DFT results

wurtzite AlN, ε$_{biax}$ = +2% in the (0001) plane by HSE06 → calculated band gap E$_g$ 5.1 eV; vs measured: unstrained AlN (P63mc): band gap 6.28 eV
ZnTe (zinc telluride) (No. 216), ε$_{biax}$ = +1.5% in the (001) plane by PBEsol → G$_{Hill}$ 23.92 GPa, E$_{VRH}$ 61.70 GPa, strain energy E$_s$ 1.906 meV atom⁻¹, ν$_H$ 0.290, speed of sound (longitudinal, polycrystalline) 3.773 km/s; vs measured: unstrained ZnTe (F-43m): shear modulus 23.4 GPa, Young's modulus 61.3 GPa (bulk sample, nanoindentation), Poisson's ratio 0.3, longitudinal speed of sound 3.8 km/s (298 K)
WSiC$_2$ (No. 156) by PET-OMAD-S (machine-learned potential) (remark: without LO-TO splitting) → highest-frequency Γ mode without LO–TO splitting 779 cm-1
ordered In$_{0.75}$Ga$_{0.25}$P (No. 215) by PBEsol → G$_{Hill}$ 36.26 GPa, E$_{VRH}$ 92.88 GPa, highest zone-center phonon frequency of the computed cell 327.2 cm-1, energy of mixing ΔE$_{mix}$ (reference states: InP and GaP, both in space group F-43m) 16.00 meV atom⁻¹, ν$_H$ 0.281, theoretical Vickers hardness (H$_v$, empirical model) 5.475 GPa
AlB2-type TaB2 (P6/mmm), -2.4% uniaxial strain along [11-20] by PBEsol → dimensionless electron–phonon coupling λ$_{el}$-ph 0.847, average distance an electron travels between collisions at 300 K 6.623 nm
wurtzite BeS by PBE+D3(BJ) → volume 14 Å^3/atom
IrRhAl2 (P4/mmm), 1 + 1 superlattice by PBEsol → ρ × λ (directional average) 19.36 10⁻¹⁶ Ω m², bulk resistivity × MFP, basal plane 19.20 10⁻¹⁶ Ω m², bulk resistivity × MFP, c direction 19.69 10⁻¹⁶ Ω m², ν$_H$ 0.300, speed of sound (longitudinal, polycrystalline) 5.816 km/s, transverse acoustic velocity v$_T$ in polycrystalline form 3.107 km/s
CsCl-type ScRu by LDA → electronic DOS in a window of about ±0.4 eV centered on the Fermi energy 0.876 states/eV per atom